DFT results

We ran hybrid DFT (HSE06) on a neutral lanthanum-on-aluminum antisite (site 1 of 4) in Al8 La3 Sr1 [Cm] (simulation box of 36 atoms) and found that its density of states within about 0.4 eV of the Fermi level is 0.446 states/eV per atom. When substitutional silicon on the germanium site in As1 Cu1 Ge1 Zr1 [P4/nmm] (12.5% Si substitution) is calculated with hybrid DFT (HSE06), the density of states within about 0.4 eV of the Fermi level is 0.122 states/eV per atom. We ran DFT (PBEsol) on Ag1 Ba1 Cu1 Se2 [Cmme] and found that its calculated band gap is 0.79 eV. When a thin film exposing the (100) face of Au4 In1 Pd1 (ca. 9 Å thick, in the ordered crystal's own setting, outermost Au sites occupied by Ag) is calculated with MGGAC (remark: doubtful), the density of states within about 0.2 eV of the Fermi level is 0.458 states/eV per atom. When a (112̄0)-oriented surface of 2H-barium nickel trioxide [P6₃/mmc] (d_slab = 11.2 Å) is calculated with hybrid DFT (HSE06), the surface energy is 0.91 J/m². We ran DFT (r2SCAN) on substitutional sulfur on the oxygen site (site 2 of 2) in Hg1 Na1 O4 P1 [Cmcm] (1 out of 16) and found that its lattice constant a is 5.998 Å, its lattice constant b is 9.369 Å, its lattice constant c is 6.647 Å, its mean distance from the doped site to its nearest neighbour is 2.057 Å and its change in volume per atom is 4.826 %. We ran DFT (r2SCAN) on C1 P1 Ru2 Sc1 [Cmcm] and found that its energy of formation is -0.71 eV per atom. We ran DFT (r2SCAN) on a (110)-oriented surface of Al1 Sc1 Zr1 [I4mm] (d_slab = 11.1 Å) and found that its mean distance to the nearest neighbour is 2.930 Å, its distance between the film's outermost nuclei is 9.047 Å and its shortest distance between two atoms is 2.833 Å. We ran rMS-RPBEl on PdPtSe4 [P21/c] (remark: doubtful: the cell and its end members may not have kept one structure) and found that its energy of mixing from PdSe2 and PtSe2 in the Pbca structure is 6.397 meV/atom. We ran r2SCAN+D3(BJ) on a neutral niobium monovacancy in Nb1 O4 V1 [P6̄m2] (simulation box of 24 atoms) and found that its density of states within about 0.4 eV of the Fermi level is 0.347 states/eV per atom, its spin polarisation near the Fermi level is 6.94 %, its net spin moment of the cell is 3.739 μB and its largest spin moment on one atom is 0.999 μB. When a neutral sulfur monovacancy (site 8 of 8) in Mg1 S4 Zn3 [P3m1] (simulation box of 48 atoms) is calculated with hybrid DFT (HSE06), the calculated widest gap near the Fermi level is 2.796 eV and the calculated gap between filled and empty levels is 2.796 eV. Measurements on Zn0.75Mg0.25S (alloy, P63mc) find a band gap of 3.95 eV (film, 300 K, optical transmission). When the (10-10) surface of Hf2Si [P-62m] (18.8 Å film) is calculated with v2-sregTM, the density of states within about 0.2 eV of the Fermi level is 0.645 states/eV per atom. When a neutral sulfur monovacancy in Cu1 In2 Mn1 S4 [I4̄2m] (supercell size: 32 atoms, reference: pure elements) is calculated with DFT (r2SCAN), the defect formation energy is 0.95 eV. We ran DFT (r2SCAN) on Co2ZrGe2 [Fmmm] and found that its density of states within about 0.4 eV of the Fermi level is 0.611 states/eV per atom, its shear modulus (Hill average) is 91.80 GPa, its Young's modulus (Hill average) is 234.7 GPa, its Poisson's ratio (Hill average) is 0.278, its longitudinal speed of sound in a polycrystal is 6.040 km/s and its transverse speed of sound in a polycrystal is 3.348 km/s. When substitutional lithium on the zinc site (site 2 of 4) in Be1 Se3 Te2 Zn4 [Imm2] (1 out of 12) is calculated with DFT (r2SCAN) (remark: doubtful), the net spin moment of the cell is 0.167 μB and the largest spin moment on one atom is 0.030 μB. When a (001)-oriented surface of Cr1 Ir2 [Cmcm] (d_slab = 10.6 Å) is calculated with HSE12, the calculated band gap is 0.00 eV. When a nanosheet of Mo1 Nb1 Se4 [C2/m] (1L) is calculated with r2SCAN+D3(BJ), the mean distance to the nearest neighbour is 2.548 Å, the height between the outermost atoms is 3.362 Å, the lattice constant a is 3.394 Å and the lattice constant b is 5.878 Å. When Au1 Cu3 Pd1 Pt1 [I4/mmm] is calculated with MN15-L, the density of states within about 0.4 eV of the Fermi level is 0.358 states/eV per atom. When a neutral carbon monovacancy (site 2 of 4) in C7 Ta6 W1 [P1̄] (simulation box of 42 atoms) is calculated with hybrid DFT (HSE06), the density of states within about 0.4 eV of the Fermi level is 0.273 states/eV per atom. We ran hybrid DFT (HSE06) on a neutral O interstitial in K2CdAsH [P21/m] (30-atom cell) and found that its largest shift of a host atom is 0.710 Å. When substitutional cobalt on the silicon site in Ge2 Si1 Sn1 [Amm2] (1 out of 8) is calculated with MACE-MPA-0 (machine-learned potential), the substitution energy is 0.98 eV. When a (010)-oriented surface of Ag5 In2 Sn2 [P1̄] (d_slab = 10.1 Å) is calculated with HISS (remark: doubtful), the density of states within about 0.2 eV of the Fermi level is 0.267 states/eV per atom. We ran hybrid DFT (HSE06) on a (112̄0)-oriented surface of Cu7 Pd2 [P3̄1m] (d_slab = 6.8 Å) and found that its density of states within about 0.2 eV of the Fermi level is 0.283 states/eV per atom. We ran EAM (force field) on the (10-10) surface of Au5Al [P-62m] (17.2 Å film) and found that its surface energy is 1.16 J/m².